First-principles data

| Crystal | Symmetry | Case | Theory | Remark | Result | lab value |
|---|---|---|---|---|---|---|
| Na₂GeO₃ (sodium germanate) | Cmc2₁ | - | r2SCAN meta-GGA | - | hole polaron level above the VBM 1.98 eV; hole self-trapping energy 0.80 eV | - |
| Fe₃Ni₆Ga | Cmmm | - | r2SCAN meta-GGA | - | net magnetization 1.2 μ_B/atom | - |
| Ni2Si | I4/mmm | (101) surface, no spin | r2SCAN meta-GGA | - | WF 4.5 eV | Ni2Si (Pnma): work function = 4.9 eV |
| Y₅Co₂Au | I4/mcm | - | r2SCAN meta-GGA | - | heat of formation -0.3 eV/atom | - |
| MgGeTeO₆ | P312 | - | r2SCAN meta-GGA | - | E_ST (electron) 0.20 eV; energy of the self-trapped electron level below the conduction band edge 1.70 eV; energy gain from electron self-localization on a metal or metalloid atom 0.20 eV | - |
| GeI₂ (germanium diiodide) | R3̄m | - | r²SCAN+rVV10 | - | average volume per atom 36 Å^3/atom | GeI2 (P-6m2): volume = 32.94 Å³/atom (diffraction) |
| K₂SnO₂ | P1̄ | (011)-oriented surface | r²SCAN+rVV10 | - | valence band maximum below the vacuum level 3.3 eV | - |
| Hf₂ZrN₄ | Cmcm | - | r²SCANh | - | net magnetization 0.0 μ_B/atom | - |
| HfCoAl2 | Cmcm | elements: metals | DFT-LDA | - | lowest antisite pair formation energy 1.69 eV | - |
| CaRh6GeBi3 | P-6m2 | - | r2SCAN meta-GGA | - | average volume per atom 18 Å^3/atom | - |
| YMoC₂ | Pnma | - | r2SCAN meta-GGA | with most of the surface rearranged | Wulff shape elongation 1.03; Wulff shape flatness 1.05; proportion of the equilibrium particle surface occupied by the dominant facet type 54 %; area-averaged γ of the equilibrium crystal shape (ECS) 1.718 J m-2; nanoparticle formation energy (size 5 nm) -0.181 eV/atom; equilibrium crystal shape (ECS) sphericity Ψ 0.93 | - |
| dimorphite (tetraarsenic trisulfide) | - | - | evGW0 | - | calculated band-gap energy 3.5 eV | - |
| In₂AlP₃ | I4̄m2 | - | r²SCAN+rVV10 | - | compression modulus 77 GPa | - |
| LiMgN (lithium magnesium nitride) | Pnma | - | TASK | - | calculated offset of the lowest direct gap above the band gap from the TASK meta-GGA 0.00 eV | - |
| TiNbRe₂ | Fm3̄m | (110)-oriented surface | r2SCAN meta-GGA | - | ΔE_ads of undissociated NH₃ at the r²SCAN level -1.00 eV | - |
| LaGeSi | I4₁md | (112)-oriented surface | RPBE | - | hydrogen adsorption energy calculated with the RPBE functional -0.01 eV | - |
| Hf₃AuN | Cmcm | - | r2SCAN meta-GGA | - | ρ_calc 14.72 g/cm3; E_compound − E_competing phases -60 meV/atom; cohesive energy (E_coh) 6.58 eV/atom; density of states at the Fermi level 0.53 per eV per atom | - |
| LiMg₃(PO₄)(P₂O₇) | Pnma | - | r²SCAN+U, scaled to measurement | - | r²SCAN+U emission energy E_em of Mn²⁺ 1.94 eV | - |
| MoGeAs | C2/m | - | r2SCAN meta-GGA | - | heat of formation -0.2 eV/atom | - |
| GaCrO₃ | C2/c | - | r²SCAN+U | - | ρ_calc 5.35 g/cm3; E_compound − E_competing phases 1 meV/atom | - |
| SrLaAuS₃ | Cmcm | - | r²SCAN+rVV10 | no self-trapped carrier was found | hole self-trapping energy 0.00 eV | - |
| Pd₂F₅ | P1̄ | - | r2SCAN meta-GGA | - | Wulff shape elongation 1.319; Wulff shape flatness 1.02; proportion of the equilibrium particle surface occupied by the dominant facet type 24 %; area-averaged γ of the equilibrium crystal shape (ECS) 0.39 J m-2; nanoparticle formation energy (size 5 nm) -1.368 eV/atom | - |
| Ba₂SmInSe₅ | Cmc2₁ | (100)-oriented surface, against: water | band alignment in G0W0 (on r²SCAN's bands) | 4f levels left out | G0W0 ionization potential 5.97 eV; EA (G0W0) 3.54 eV; conduction-band margin for H₂ generation at pH 7 from one-shot GW 0.48 eV; hole driving force for water oxidation (G0W0, pH 7) 0.72 eV; lesser of the hydrogen and oxygen evolution margins in neutral water from single-shot GW 0.48 eV | - |
| Sc₂GeO₅ | C2/c | - | HSE06 hybrid DFT | - | calculated minimum direct band gap 6.12 eV; calculated energy gap including spin-orbit interaction 6.12 eV; ρ_calc 4.03 g/cm3; E_compound − E_competing phases 49 meV/atom | - |
| LaAgBi₂ | P4/nmm | - | r²SCAN+rVV10 | - | calculated band-gap energy 0.0 eV | - |
| cubic perovskite SrTaO₃ | - | interstitial Si | r2SCAN meta-GGA | - | single-atom silicon binding energy in the host -3.10 eV; effective volume of one added silicon atom 4.0 Å³; ΔM_tot of the cell on adding one Si atom 0.00 μ_B | - |
| FeNi | Fd-3m | (111) surface | r2SCAN meta-GGA | - | r2SCAN-calculated fluorine adsorption energy ΔE_F -1.266 eV | - |
| CuAlSeS | I2₁2₁2₁ | (110)-oriented surface | r²SCAN+rVV10 | - | ionization potential (semilocal DFT) 5.51 eV; depth of the conduction band minimum below the vacuum level in semilocal DFT 3.59 eV | - |
| Ba2Rh12Sb7 | P-6 | - | r2SCAN meta-GGA | - | heat of formation -0.5 eV/atom | - |
| Ho5BTe4 | C2/m | - | r2SCAN meta-GGA | - | average volume per atom 27 Å^3/atom | - |
| Ba3MgTa2O9 | P-3m1 | - | a hybrid's calculation of manganese's light (HSE06 ΔSCF on r²SCAN+U's structure, scaled to measurement) | - | E_em(Mn²⁺) 1.782 eV | - |
| Nb5S2 | I4/mmm | - | r²SCAN+D4 | - | average volume per atom 17 Å^3/atom | - |